Within r2SCAN, tetragonal barium holmium oxide (Ba3Ho2O6) (space group #139) is found to have an ion-clamped dielectric constant (r²SCAN) of 3.87.
trigonal In18Mo2TeO36 (space group #147) was studied in HSE06, where its net spin moment equals 0.00 μ_B/atom.
Within r2SCAN+rVV10, Mg4Te3S (space group Pmm2) is found to have a net spin moment of 0.00 μ_B/atom.
Within r2SCAN, orthorhombic lanthanum gallium telluride (La3GaTe2) (space group #70) is found to have a density of 6.09 g/cm3, a decomposition energy (negative if stable) of 26 meV atom⁻¹, a cohesive energy of 4.65 eV/atom and a density of states at the Fermi level of 0.35 per eV per atom.
Within HSE06 with spin-orbit coupling where it matters, at 300 K, calcite-type InBO3 is found to have an electron density-of-states effective mass (HSE06) of 0.47 m_e.
TiV2O4 (space group Fd-3m) was studied in r2SCANh, where its formation energy equals -2.94 eV/atom.
In experiments on PtPb (P63/mmc), the volume is 21.49 Å³/atom (diffraction). Within r2SCAN, hexagonal Pt-Pb compound PtPb (space group #194) is found to have an atomic volume of 22.4 Å^3/atom.
cristobalite-type GeO2 (space group #92) was studied in r2SCAN, where its net spin moment equals 0.00 μ_B/atom.
In the lab, HfSiSe (P4/nmm) shows a volume of 18.27 Å³/atom (diffraction). tetragonal HfSiSe (space group #129) was studied in r2SCAN, where its atomic volume equals 19.3 Å^3/atom.
cubic cadmium beryllium palladium selenide (Cd24Be7PdSe32) (space group #215) was studied in r2SCAN+rVV10, where its atomic volume equals 25.4 Å^3/atom.
Within r2SCAN+rVV10, the (33-1) facet of monoclinic magnesium beryllium selenide (MgBe2Se3) (space group #9) is found to have a semi-local DFT electron affinity (EA) of 3.14 eV and a semilocal IP of 6.25 eV.
Within r2SCAN, the (001) facet of monoclinic Pr-Zn-Al compound PrZnAl (space group #12) is found to have a workfunction of 2.97 eV.